First-principles data

When cubic scandium mononitride is calculated with rev-vdW-DF2, the volume is 11 Å³/atom. When ScN (Fm-3m) is measured, the volume is 11.46 Å³/atom (diffraction).
When MgCdSn₂O₆ [R3] (-1% biaxial strain in the (0001) plane) is calculated with MACE-MPA-0 (machine-learned potential), the volume is 12 Å³/atom.
We ran SevenNet-0 (machine-learned potential) on Ge₅Si [Imm2] and found that its volume is 23 Å³/atom.
When Ti₂TaMoSi₄ [Pmm2] (+1.5% biaxial strain in the (001) plane) is calculated with PET-OMAD-S (machine-learned potential), the volume is 15 Å³/atom.
When Al₅B₂P₇ [Imm2] (-1.5% biaxial strain in the (001) plane) is calculated with GFN1-xTB (tight binding), the volume is 18 Å³/atom.
We ran SevenNet-0 (machine-learned potential) on NaMg₄Sc [F4̄3m] and found that its volume is 25 Å³/atom.
When W7Re [P-4m2] is calculated with GGA-PBE, the volume is 16 Å³/atom.
We ran GGA-PBEsol on W₄Mo₃ [Fmm2] (-1.5% biaxial strain in the (001) plane) and found that its volume is 15 Å³/atom.
When Rb₄PCl [P6̄m2] is calculated with GGA-PBEsol, the volume is 35 Å³/atom.
When Ga2B2N3P [Pmm2] (at 2 GPa) is calculated with PBE+D3(BJ), the volume is 11 Å³/atom.
We ran PET-MAD-S 1.6 (machine-learned potential) on TaVS₅ [I4mm] and found that its volume is 32 Å³/atom.
We ran PET-OMat-S (machine-learned potential) on KCo₂Hg₉ [P6/mmm] (+2% uniaxial strain along [1-100]) and found that its volume is 25 Å³/atom.
When In₂AlGaO₆ [Cm] is calculated with PET-OMat-S (machine-learned potential), the volume is 12 Å³/atom.
We ran GGA-PBEsol on Zr₂CN [R3̄m] and found that its volume is 12 Å³/atom.
When Co₂CdZnO₄ [Cm] is calculated with PET-OMat-S (machine-learned potential) (remark: not the ground state), the volume is 13 Å³/atom.
We ran r²SCAN on vanadium aluminum carbide MAX phase (+1.2% uniaxial strain along [11-20]) and found that its volume is 12 Å³/atom.
When cubic caesium antimonide [Fm3̄m] (+2.4% uniaxial strain along [110]) is calculated with PET-OMAD-S (machine-learned potential), the volume is 46 Å³/atom.
When Ge₅SSe₂Te₂ [Cm] is calculated with LDA, the volume is 23 Å³/atom.
When VCo₆Ge₃Si₃ [P6mm] is calculated with GGA-PBEsol, the volume is 12 Å³/atom.
When Ta₂ReMoP₄ [P3m1] is calculated with GGA-PBEsol, the volume is 15 Å³/atom.
We ran GGA-PBE on rocksalt cerium monosulfide and found that its volume is 23 Å³/atom. In experiments on it, the volume is 24.11 Å³/atom (diffraction).
We ran GGA-PBEsol on ScZnAlO₄ [R3m] and found that its volume is 11 Å³/atom.
We ran SevenNet-l3i5 (machine-learned potential) on SiGe₉ [Imm2] (-0.5% biaxial strain in the (100) plane) and found that its volume is 23 Å³/atom.
When ScZrCo₂In [Cmmm] (at 7.5 GPa) is calculated with LDA, the volume is 15 Å³/atom.